crystal, symmetry, case, functional, remark, result, lab value
In3Ga2AlN6, No. 8, -, SevenNet-l3i5 (machine-learned potential), -, volume 14 A^3/atom, -
CoNi3Ge2Si2, No. 6, +2.25% [001]/[010] shear strain, PET-MAD-S 1.6 (machine-learned potential), -, strain energy 1.896 meV atom⁻¹; tangential stress 2.128 GPa, -
Cs4MnAs2Cl12, No. 166, -, SevenNet-0 (machine-learned potential), -, volume 32 A^3/atom, -
MnFe6Pt, P4/mmm, -, r2SCAN, -, total magnetic moment per atom 2.6 μB/atom, -
Tm2MnC2, No. 127, -, PBE, 4f levels left out, "calculated gap between occupied and unoccupied bands at the sampled k-points (may overestimate the band gap, reported as 0 below 0.1 eV) 0.00 eV", -
LaLuGa2S6, No. 123, -, PBE, doubtful: it includes the strain energy of another functional's geometry, formation energy -0.9 eV per atom, -
IrCoAl2, P4/mmm, on the lattice of IrRhAl2, vdW-DF, -, electronic DOS in a window of about ±0.2 eV centered on the Fermi energy 0.334 states/eV per atom; mean Fermi speed 4.100 10⁵ m/s; near-EF spin polarization 35.89 %; maximum site-projected spin moment 0.359 μB, -
InGa2P3, No. 8, -, PET-MAD-S 1.6 (machine-learned potential), -, volume 22 A^3/atom, -
cubic double perovskite Sr2ZnMoO6, -, under uniaxial strain of -1% in the [001] direction, HSE03, -, calculated minimum direct band gap 3.506 eV, -
SnMgO2, Imma, +2% biaxial strain in the (001) plane, vdW-DF-C09, -, volume 17 A^3/atom, -
BaPbTi2O6, No. 38, -, AM05, -, volume 13 A^3/atom, -
In2GaAl2P5, Cm, "-3% biaxial strain in the (010) plane, other dimensions held", GFN1-xTB (tight binding), -, strain energy 23.36 meV atom⁻¹; direction-averaged in-plane stress σip (positive for tension) -5.705 GPa, -
La2FeCoSi2, No. 115, "-2.25% biaxial strain in (001), no Poisson relaxation", PBEsol, "doubtful: the average over energy may be far from the value at the Fermi level itself, and can even change the other way", electronic DOS in a window of about ±0.2 eV centered on the Fermi energy 0.461 states/eV per atom, -
PtS2, -, 2D form, HSE06@PBE, -, calculated minimum direct band gap 2.787 eV, -
InAl5P2As4, No. 25, -, GFN1-xTB (tight binding), -, frequency of the lowest Γ-point optical mode (negative values denote imaginary frequencies) 28.53 cm^-1, -
Tl5AlBi6, I4/mmm, -, PET-OMAD-S (machine-learned potential), -, formation energy 0.0 eV per atom, -
TaSi5Ge6, No. 25, -, PET-OMAD-S (machine-learned potential), -, volume 22 A^3/atom, -
InGa3Se3S, No. 156, "(0001) biaxial strain, ε = -2%", r2SCAN+rVV10, doubtful, average electron effective mass 0.46 m_0, -
Ti3P2S3, No. 189, "(0001) biaxial strain, ε = -1%", PET-MAD-S 1.6 (machine-learned potential), -, volume 17 A^3/atom, -
cubic perovskite AgNbO3, -, -, HSE06@PBE, -, calculated minimum direct band gap 3.654 eV, "AgNbO3 (Pbcm): optical gap 2.8 eV (roughly, at an unstated temperature, by optical absorption, on a polycrystal)"
CaBiI, No. 69, pressure: 2 GPa, PBE, -, electronic DOS in a window of about ±0.2 eV centered on the Fermi energy 0.236 states/eV per atom, -
ordered Sn0.75Ge0.25O2, No. 65, under uniaxial strain of -3% in the [001] direction, revPBE, -, volume 12 A^3/atom, -
half-Heusler TiPtGe, -, "+1.6% biaxial strain in (001), no Poisson relaxation", PBEsol, -, static dielectric constant κ 25, -
antiperovskite Cr3PtN, -, -, PBEsol, -, calculated Eg 0.0 eV, -